| Crystal | Space group | Case | Method | Remark | Result | lab value |
|---|---|---|---|---|---|---|
| MgGeP2 | P-4m2 | -1% uniaxial strain along [100] | HSE03 | - | volume per atom 22 Å3/atom | - |
| K2Mg2AsP | P21/m | periodic 2/2 multilayer | r2SCAN | - | average lattice thermal conductivity at 300 K 3.617 W/(m·K); Tr(κL)/3 at 300 K with zero isotopic mass variance 3.657 W/(m·K) | - |
| CdTaN2 | I41/amd | - | PET-MAD-S 1.6 (machine-learned potential) | - | volume per atom 12 Å3/atom | - |
| Zr2Co | I4/mcm | - | HISS+SOC | - | volume per atom 18 Å3/atom | volume 18.62 Å³/atom (diffraction) |
| Mo4GeSn3 | P-6m2 | - | r²SCAN+rVV10 | - | density of states within about 0.2 eV of the Fermi energy 0.620 states/eV per atom | - |
| KClF6 | R-3 | - | PBEsol | without LO-TO splitting | top zone-centre optical mode 583 cm-1 | - |
| chalcopyrite AIS | I-42d | - | SOGGA | - | volume per atom 24 Å3/atom | volume 24.16 Å³/atom (diffraction) |
| SnSi5P6 | Cm | - | r2SCAN | doubtful | effective mass of electrons 0.29 mₑ | - |
| NaAg3ZrTe4 | P-43m | - | r²SCAN+rVV10 | - | hole effective mass (harmonic mean over directions) 0.490 mₑ | - |
| CaCuN | P42/mmc | - | HSE06 | - | calculated VBM–CBM gap 1.4 eV | - |
| SrLaAsS | R3m | - | HISS+SOC | - | calculated VBM–CBM gap 1.4 eV | - |
| Fe2CoSn | F-43m | - | BEEF-vdW | - | volume per atom 14 Å3/atom | - |
| Sc4Sb3Se | Pm-3m | - | SevenNet-l3i5 (machine-learned potential) | - | longitudinal sound speed in the polycrystalline material 4.445 km s⁻¹; aggregate shear-wave velocity VS 2.440 km s⁻¹; Debye temperature from elastic wave velocities 279.5 K | - |
| Hf2AlO | P63/mmc | - | MACE-MPA-0 (machine-learned potential) | without LO-TO splitting | top zone-centre optical mode 325 cm-1 | - |
| PtFe3 | R-3m | - | PET-OMat-S (machine-learned potential) | - | lowest ω_opt(Γ) (< 0 if imaginary) 65.23 cm-1 | - |
| SrCd2N2 | P-3m1 | - | PBEsol | doubtful: it relaxed to a cell whose proportions differ from the given one's by over 8% | volume per atom 16 Å3/atom | - |
| Hf2TaMoC4 | I4/mmm | - | PET-OMat-S (machine-learned potential) | - | formation energy -0.6 eV/atom | - |
| BeAg2TiSe4 | I-42m | - | r2SCAN | - | effective mass of electrons 2.33 mₑ | - |
| Pt3Au2 | R-3m | +3% [11-20]/[0001] shear strain | PBEsol | - | calculated VBM–CBM gap 0.0 eV | - |
| NaLi2S9 | Imm2 | - | HSE06 | - | formation energy -0.4 eV/atom | - |
| LaMgPtGe2 | I-4m2 | on the lattice of SrMgPtGe2 | r²SCAN+SOC | - | density of states within about 0.2 eV of the Fermi energy 0.264 states/eV per atom | - |
| CoZnSi | P21/m | - | HSE06 | - | density of states within about 0.2 eV of the Fermi energy 0.296 states/eV per atom | - |
| SrCaMgPSb | Cmc21 | - | r2SCAN | - | effective mass of electrons 0.34 mₑ | - |
| YCuZn | C2/m | - | vdW-DF2 | - | volume per atom 21 Å3/atom | - |